rock-salt germanium selenide (space group Fm-3m); DFT (PBE); bulk modulus B0 59 GPa; vs measured: GeSe (Pnma): bulk modulus 37.9 GPa